DFT results

| compound | space group | experiment | functional | cell volume per atom [Å³ per atom] |
|---|---|---|---|---|
| Ca<sub>3</sub>Al<sub>2</sub>Si<sub>2</sub> | #71 | volume = 23.85 Å³/atom (diffraction) | DFT (PBEsol) | 23.8 |